Computed values

Within r2SCAN, Mg3Te2Se (Immm) (remark: doubtful) is found to have a low-frequency dielectric constant of 37.3.

Within PBEsol, CdSn2ZnO4 (Pm) (remark: doubtful) is found to have a low-frequency dielectric constant of 19.5.

BaPb3Se4 (Cmmm) (at the lattice parameters of BaPb3S4) was studied in r2SCAN (remark: doubtful), where its low-frequency dielectric constant equals 70.7.

Within r2SCAN, Sc2Ga3N5 (Imm2) is found to have a low-frequency dielectric constant of 11.2.

Within r2SCAN, LiHfIrGe (F-43m) (under +3% shear between [001] and [110]) is found to have a low-frequency dielectric constant of 25.9.

Cs2Na2ZrS3Se (P1) was studied in r2SCAN, where its low-frequency dielectric constant equals 6.2.

ordered CaGa2Se3.5S0.5 (Pm) was studied in r2SCAN, where its low-frequency dielectric constant equals 11.9.

Within PBEsol, NaBSiS4 (I-4) is found to have a low-frequency dielectric constant of 7.6.

Pb2O3 (P2_1/c) (under uniaxial strain of +3% in the [100] direction, other dimensions fixed) was studied in PBEsol (remark: doubtful), where its low-frequency dielectric constant equals 31.5. Experimentally, unstrained Pb2O3 (P21/c) has a static permittivity of 15 (powder, 300 K, dielectric measurement).

Ca2V2O7 (P-1) (+1.5% uniaxial strain along [010]) was studied in r2SCAN, where its low-frequency dielectric constant equals 13.7.

Within PBEsol, hexagonal Ga2S3 (P61) (+2% biaxial strain in the (0001) plane) is found to have a low-frequency dielectric constant of 10.3. When unstrained Ga2S3 (γ, F-43m) is measured, the static permittivity is 7.5 (298 K, infrared reflectivity).

Within r2SCAN, 27R-SiC (R3m) (+0.8% biaxial strain in the (0001) plane) is found to have a low-frequency dielectric constant of 10.0. In experiments on unstrained SiC (3C and 6H), the static permittivity is 9.7.

Within PBEsol, Ba2GaO3Cl (P4/nmm) is found to have a low-frequency dielectric constant of 17.0.

scheelite-type ScVO4 (I41/a) (+1.5% biaxial strain in the (001) plane) was studied in PBEsol, where its low-frequency dielectric constant equals 25.5.

Within PBEsol, ordered Sc0.5In0.5N (Pmmn) is found to have a low-frequency dielectric constant of 42.0.

Within PBEsol, rhombohedral BaTiO3 ([11-20] axis strained uniaxially by +1.5%) is found to have a low-frequency dielectric constant of 176.2. As measured, unstrained BaTiO3 (trigonal perovskite, R3m) has a static permittivity of 500 (173 to 203 K, approximate, below 100 MHz).